Simulation summary

Within GGA-PBE, Ni2In-type SnMn2 (+1% axial strain along [1-100] at fixed cross-section) is found to have a calculated band gap of 0.0 eV.
SbNbS4 (P-6m2, no. 187) was studied in GGA-PBE, where its calculated band gap equals 0.0 eV.
Within GGA-PBE, alpha-quartz GeO2 (P3_221, no. 154) ((11-20) plane strained biaxially by +1.5%) is found to have a calculated band gap of 3.2 eV. As measured, unstrained GeO2 (hexagonal, quartz type, P3121) has a band gap of 6.6 eV.
A freestanding sheet of SnGe3S2Se2 was studied in HSE, where its calculated band gap equals 1.8 eV.
Within r2SCAN+D3(BJ), PtHfSe4 (P2/m, no. 10) ((100) plane strained biaxially by +1%) is found to have a calculated band gap of 0.4 eV.
TiNbBa2O6 (P4/mmm, no. 123) (+6.75% shear deformation between [100] and [001]) was studied in DFT-LDA, where its calculated band gap equals 0.0 eV.
Within GGA-PBE, Fe3CoPt4Ni4 (Pmm2) (+1% uniaxial strain along [100]) is found to have a calculated band gap of 0.0 eV.
ordered Mg0.5Zn0.5I2 (P2/m, no. 10) was studied in HSE06@PBE, where its calculated band gap equals 2.8 eV.
Within PBE0@PBE, pyrochlore Zr2Y2O7 is found to have a calculated band gap of 5.4 eV.
ZnBe3Se4 (P3m1, no. 156) was studied in HSE, where its calculated band gap equals 3.5 eV.
WMoS3Se (P3m1) was studied in PBE+D3(BJ), where its calculated band gap equals 0.8 eV.
Within GW (G0W0@PBEsol), TiSiO4 (Cmmm, no. 65) is found to have a calculated band gap of 2.8 eV.
Within GW (G0W0@LDA), SnO2 (P4_2/nmc, no. 137) is found to have a calculated band gap of 1.6 eV. In the lab, SnO2 (phase not stated) shows a band gap of 3.6 eV (bulk, approximate).
Within HSE, TlO4Cl (F-43m, no. 216) ((001) plane strained biaxially by +3%) is found to have a calculated band gap of 6.2 eV.
Sc2AlGa3N6 (Cm) (at 6 GPa) was studied in HSEsol, where its calculated band gap equals 3.1 eV.
Within revPBE+D3(BJ), Sn2CGe (Cm, no. 8) is found to have a calculated band gap of 0.0 eV.
Ga3In5Se5S3 (Pm, no. 6) ((001) plane strained biaxially by +2%) was studied in r2SCAN+rVV10, where its calculated band gap equals 0.7 eV.
Zr2TiNbC2Si2 (Pmm2) (+1.6% biaxial strain in the (010) plane, other dimensions held) was studied in GGA-PBE, where its calculated band gap equals 0.0 eV.
Within RPBE, a freestanding sheet of ordered W0.5Mo0.5O3 (biaxially strained in plane by +1.5%) is found to have a calculated band gap of 0.0 eV.
Within GGA-PBE, Ti2PbSrO6 (I4mm, no. 107) (-0.75% [100] uniaxial strain) is found to have a calculated band gap of 2.1 eV. As measured, Pb0.5Sr0.5TiO3 (alloy) has an optical gap of 3.55 eV (film).
Within HSE, Al2Ga4N3P3 (P3m1, no. 156) is found to have a calculated band gap of 0.0 eV.
SnY2SrO6 (R32, no. 155) (fixed SrBi2SnO6 cell) was studied in HSE06@PBE, where its calculated band gap equals 2.8 eV.
Within PBE0, ThOS (P4/nmm, no. 129) is found to have a calculated band gap of 2.6 eV. In the lab, it shows an optical gap of 2.22 eV (at an unstated temperature, by optical absorption, on a single crystal).
Within GGA-PBE, AgLi2Ge (R-3m, no. 166) is found to have a calculated band gap of 0.0 eV.